Simulation summary

r2SCAN gives Hf<sub>4</sub>Co<sub>2</sub>In<sub>4</sub>Sn in No. 10 an E<sub>form</sub> of -0.3 eV/atom.
r2SCAN+rVV10 gives Tl<sub>2</sub>HfBr<sub>6</sub> in No. 14 a theoretical density of 6.21 g/cc, an energy relative to the most stable decomposition products of -66 meV atom⁻¹ and an E<sub>coh</sub> of 3.62 eV/atom.
r2SCAN predicts that Nb2Mn3Si in P63/mmc has a calculated energy gap of 0.0 eV.
r2SCAN+U predicts that Mn<sub>5</sub>H<sub>2</sub>F<sub>8</sub> in No. 31 has a shear modulus of 29 GPa and a Young's modulus E of 79 GPa.
HSE06 gives LuHS2 in P21/m a calculated smallest direct band-gap energy E<sub>g</sub>,dir of 2.96 eV.
PBE predicts that YPb in Pm-3m has a theoretical density of 8.48 g/cc, an energy relative to the most stable decomposition products of 134 meV atom⁻¹, an E<sub>coh</sub> of 3.97 eV/atom and an electronic density of states at the Fermi level N(E<sub>F</sub>) of 1.29 per eV per atom.
HSEsol gives NaAlSiS<sub>4</sub> in No. 23 a net magnetization of 0.0 μB per atom.
r2SCAN+rVV10 predicts that beta-LiRhO<sub>2</sub> has a theoretical density of 6.26 g/cc, an energy relative to the most stable decomposition products of 9 meV atom⁻¹ and an E<sub>coh</sub> of 4.73 eV/atom.
PBE predicts that CeCoGa in P-62m has a calculated energy gap of 0.0 eV.
r2SCAN predicts that LuCu<sub>4</sub>In in No. 216 has a cell volume per atom of 15 Å3/atom.
r2SCAN gives Mn<sub>3</sub>FeAsSe<sub>3</sub> in No. 8 a highest magnetic moment on any atom of 4.11 μB and a saturation magnetic polarisation J<sub>s</sub> of 0.00 T.
r2SCAN gives LiAgRuF6 in C2/c a theoretical density of 4.53 g/cc, an energy relative to the most stable decomposition products of 13 meV atom⁻¹ and an E<sub>coh</sub> of 3.89 eV/atom.
r2SCAN gives EuBe<sub>2</sub>As<sub>2</sub> in No. 164 a theoretical density of 5.78 g/cc, an energy relative to the most stable decomposition products of -71 meV atom⁻¹, an E<sub>coh</sub> of 3.85 eV/atom and an electronic density of states at the Fermi level N(E<sub>F</sub>) of 0.16 per eV per atom.
HSE06+D3 predicts that CuZrIO<sub>6</sub> in No. 149 has a cell volume per atom of 13 Å3/atom.
r2SCAN+U predicts that BaFe<sub>2</sub>O<sub>4</sub> in No. 182 has a cell volume per atom of 16 Å3/atom. Measurements on BaFe2O4 (Cmc21) find a volume of 15.40 Å³/atom (diffraction).
PBEsol gives MgIrB in No. 180 an E<sub>form</sub> of -0.4 eV/atom.
r2SCAN predicts that Sr(NO<sub>2</sub>)<sub>2</sub> in No. 1 has an E<sub>form</sub> of -1.1 eV/atom. As measured, Sr(NO2)2 (phase not stated) has a formation enthalpy of -762.3 kJ/mol (298 K).
r2SCAN gives CrWCl<sub>6</sub> in No. 8 a highest magnetic moment on any atom of 2.66 μB, a saturation magnetic polarisation J<sub>s</sub> of 0.00 T and a ferromagnetic stabilization energy relative to the lowest competing magnetic order of -152 meV per magnetic atom.
HSE06 predicts that Tl<sub>3</sub>CdSbO<sub>4</sub> in No. 2 has a calculated smallest direct band-gap energy E<sub>g</sub>,dir of 1.55 eV.
r2SCAN gives MgCd<sub>2</sub>Tl in No. 225 a net magnetization of 0.0 μB per atom.
HSE06 predicts that InAlP2 in Pmc21 has a calculated smallest direct band-gap energy E<sub>g</sub>,dir of 2.41 eV. In experiments on Al0.5In0.5P (alloy, F-43m), the smallest direct gap is 2.61 eV (film, 6e+17 carriers per cm³, p-type cladding layer in laser structure, photoreflectance).
r2SCAN+rVV10 gives InO(OH) in No. 31 an E<sub>form</sub> of -1.6 eV/atom.
r2SCAN predicts that Mn<sub>2</sub>Os in No. 62 has an E<sub>form</sub> of -0.1 eV/atom.
r2SCAN+rVV10 gives NiPdTe<sub>2</sub> in No. 164 a cell volume per atom of 20 Å3/atom.
r2SCAN+rVV10 predicts that Mg<sub>2</sub>CrNbO<sub>6</sub> in No. 146 has a highest magnetic moment on any atom of 2.37 μB, a saturation magnetic polarisation J<sub>s</sub> of 0.00 T and a ferromagnetic stabilization energy relative to the lowest competing magnetic order of -4 meV per magnetic atom.
LDA against the same mixture predicts that Ir2Si in Pnma (compare: mixture) has a LDA decomposition energy (compound minus competing-phase mixture) of 37 meV atom⁻¹.
r2SCAN+rVV10 gives Cs2TlInTe4 in I-42m a bulk modulus of 19 GPa.
r2SCAN gives Al3Cr3P2Te6 in R-3m a net magnetization of 0.0 μB per atom.
r2SCAN+rVV10 gives UMn<sub>6</sub>Sn<sub>6</sub> in No. 191 a net magnetization of 1.3 μB per atom.
r2SCAN+rVV10 gives NaTlTe<sub>2</sub> in No. 140 an E<sub>form</sub> of -0.5 eV/atom.
r2SCAN+rVV10 gives SrZn<sub>2</sub>P<sub>2</sub> in No. 164 a theoretical density of 4.60 g/cc, an energy relative to the most stable decomposition products of -99 meV atom⁻¹ and an E<sub>coh</sub> of 3.32 eV/atom.
r2SCAN predicts that Co₂Ge₂Na in I4/mmm has a theoretical density of 6.12 g/cc, an energy relative to the most stable decomposition products of 67 meV atom⁻¹, an E<sub>coh</sub> of 3.72 eV/atom and an electronic density of states at the Fermi level N(E<sub>F</sub>) of 0.40 per eV per atom.